* MgHgSe2 (space group I-42d), temperature: 300, grain: 20: DFT (r2SCAN) lattice thermal conductivity along the most conductive direction at 300 K (BTE, r2SCAN) 0.78 W/m·K, mean κ_lat at 300 K with no phonon–isotope scattering (r2SCAN phonon BTE) 0.72 W/m·K, proportion of heat-carrying phonon scattering due to four-phonon interactions in an r2SCAN BTE calculation at 300 K 36.8 %, cutoff MFP giving half of the total lattice thermal conductivity at 300 K by the BTE with the r2SCAN meta-GGA 16.0 nm, κ_lat along the a axis at 300 K from the phonon Boltzmann equation in r2SCAN 0.67 W/m·K, lattice thermal conductivity along the b axis at 300 K (BTE, r2SCAN) 0.67 W/m·K
* C10N2SeF6 (space group P21): r²SCAN+rVV10 volumetric mass density 2.48 g cm⁻³, formation energy with respect to competing phases 328 meV per atom, cohesive energy of the solid 5.46 eV/atom
* In3AsP2 (space group Cc, #9): r²SCAN+rVV10 average volume per atom 26.3 Å^3/atom
* strontium molybdenum nitride Sr5Mo2N7 (space group P-1, #2): DFT (r2SCAN) modulus of rigidity (G) 35 GPa, E 90 GPa
* α-CuAlCl4: DFT (r2SCAN) average volume per atom 24.6 Å^3/atom; vs measured: CuAlCl4 (Pna21): volume 25.06 Å³/atom (293 K, diffraction)
* barium titanium oxide Ba3Ti3O8 (space group C2/m, #12): DFT (r2SCAN) average volume per atom 14.0 Å^3/atom
* LaPd5 intermetallic (space group P6/mmm, #191): DFT-PBEsol ρ(300 K) for 8 nm × 8 nm wire 38.6 uOhm cm
* SrRhBi (space group P21/c): r²SCAN+rVV10, with independent particles thin-film extinction coefficient (k) at λ = 365 nm 2.01, refractive index n of the film at 365 nm 2.14
* lead palladium oxide PbPd2O4 (space group I41/a, #88), (110) surface plane: DFT (r2SCAN) electron work function 5.57 eV
* Lu3HfAs4 (space group Cmmm): DFT (r2SCAN) enthalpy of formation -1.55 eV/atom
* Fe7Ir (space group Im-3m), (100) surface: DFT (r2SCAN) surface energy σ 2.60 J/m^2
* titanium germanide Ti2Ge (space group P-62m, #189): DFT (r2SCAN) average volume per atom 16.2 Å^3/atom
* strontium gallium sulfide SrGa2S4 (space group Cccm, #66): DFT (r2SCAN) enthalpy of formation -1.36 eV/atom
* Ca3Ag3SiP2 (space group P-62m, #189): DFT (r2SCAN) average volume per atom 20.0 Å^3/atom
* ScGa(BO3)2 (space group R-3, #148): r²SCAN's bands fitted to HSE06's (with spin-orbit coupling) band gap used in the calculation (HSE06 with spin-orbit coupling) 6.51 eV
* ordered ZnSe0.75S0.25 (space group P-43m, #215), (100) surface plane: DFT (r2SCAN) surface energy σ 0.63 J/m^2
* HfGaGe (space group Cmcm): DFT (r2SCAN) magnetic moment 0.00 Bohr magnetons per atom
* Ti2BC (space group Cmcm, #63): DFT (r2SCAN) minimum eigenvalue of the electron-phonon resistivity tensor ρ_e-ph at 300 K 14.77 uOhm cm
* ZnInAsTe (space group R3m, #160): AMSET without the carriers' screening of phonons (r²SCAN's bands fitted to HSE06's, with spin-orbit coupling) ratio of POP to total scattering rate for holes in the pristine crystal at T = 600 K 92 %, p-type power factor anisotropy at 600 K (AMSET, best-axis peak over worst-axis value at the same doping) 1.0, maximum p-type power factor along the best axis at 600 K from AMSET 21.1 μW/(cm K²), p-type conductivity at p = 10¹⁹ cm⁻³ and 600 K (AMSET) 78 S/cm, AMSET carrier mobility at a p-type doping level of 10¹⁹ cm⁻³ and T = 600 K 48 cm2/V·s
* MgCu2-type CaAl2: DFT (r2SCAN) Allen-Dynes logarithmic average frequency ω_ln calculated with the r2SCAN functional 24.6 meV, twice the first moment of the Eliashberg function α²F(ω) in r2SCAN 234 meV²
* ceria (CeO2) (space group Fm-3m, #225), temperature: 300: DFT-PBEsol largest principal value of the PBEsol BTE lattice thermal conductivity tensor at 300 K 15.25 W/m·K, average κ_L at 300 K without isotope scattering (PBEsol, phonon BTE) 15.27 W/m·K, relative contribution of four-phonon processes to the scattering of heat-carrying modes at 300 K, from the Boltzmann transport equation with the PBEsol functional 4.0 %, phonon mean free path at 50% cumulative lattice thermal conductivity at 300 K (BTE, PBEsol) 12.7 nm, PBEsol lattice thermal conductivity κ_a at T = 300 K from the Peierls–Boltzmann equation 15.25 W/m·K, PBEsol phonon thermal conductivity in the b direction at 300 K from Boltzmann transport theory 15.25 W/m·K; vs measured: thermal conductivity 12.1 W/(m K) (typical insulator ceramic)
* thorium nitride Th6N5 (space group C2/m, #12): DFT (r2SCAN) bulk modulus 138 GPa
* copper indium selenide CuIn3Se5 (space group P1, #1): HSE06 with spin-orbit coupling where it matters, at 300 K electron density-of-states effective mass (HSE06) 0.13 m0
* manganese germanide Mn12Ge5 (space group R32, #155), (10-10) surface plane: DFT (r2SCAN) surface energy σ 1.25 J/m^2